Simulation summary

L12 PdCu<sub>3</sub> (Pm-3m, #221), -2% [001] uniaxial strain
functional: PET-OMAD-S (machine-learned potential)
mean atomic volume: 12.2 Å^3/atom
measured: unstrained PdCu3 (Pm-3m): volume = 12.56 Å³/atom (diffraction)

Au<sub>2</sub>SiTe<sub>3</sub> (Cm, #8)
functional: PBEsol
mean atomic volume: 29.3 Å^3/atom

Sr<sub>3</sub>RuO<sub>6</sub> (C2/m, #12)
functional: WC
net magnetic moment μ: 0.20 μB/atom

C<sub>2</sub>HgN<sub>2</sub> (I-42d, #122), at 6 gigapascals
functional: HSE06+D3
calculated band gap: 5.64 eV